Calculated properties

Compound & Symmetry & Case & Method & Computed bandgap [eV] & expt. \\
\hline
Ca2As2O7 & No. 2 & - & PBE0-1/3 & 7.17 & - \\
Ga2TeSe & No. 187 & - & r2SCAN+D3(BJ) & 0.61 & GaTe0.5Se0.5 (alloy, monoclinic, C2/m): band gap 1.8 eV (nanostructure, photoluminescence) \\
Y3Fe2Au & No. 123 & - & HSEsol & 0.00 & - \\
Mo3S2Te4 & No. 156 & - & HSE & 0.00 & - \\
Ba4Zr3Se10 & No. 139 & - & r²SCAN & 0.38 & - \\
HfZrZn2Ga4 & No. 139 & +1% equibiaxial strain in (110), other strain components zero & LDA & 0.00 & - \\
C & No. 12 & - & HSE & 4.81 & C (diamond II, Fd-3m): band gap 5.47 eV \\
PbSbSe2I & No. 12 & P = 3 GPa & r²SCAN & 0.95 & - \\
Fe4Co3Mn & No. 47 & same cell size and shape as Fe4Pt3Mn & HISS & 0.00 & - \\
CaTi2In4 & No. 139 & - & HSE & 0.00 & - \\
GdNbO4 & No. 15 & +2% uniaxial strain parallel to [010] & GGA-PBEsol & 3.26 & unstrained GdNbO4 (monoclinic fergusonite, C2/c): band gap 4.93 eV (powder, UV-vis diffuse reflectance) \\
CsVCl6 & C2/m & - & GW (G0W0@r2SCAN) & 3.15 & - \\
Hf2CrPt & No. 123 & - & LDA & 0.00 & - \\
AgCd2InSe4 & No. 8 & - & M11 & 5.23 & - \\
Hf2MoCo6Al3 & No. 123 & - & mBEEF & 0.00 & - \\
L12 NbRu3 & No. 221 & -2.4% uniaxial strain parallel to [110] & WC & 0.00 & unstrained NbRu3 (phase not stated): band gap 0 eV (a metal, no gap) \\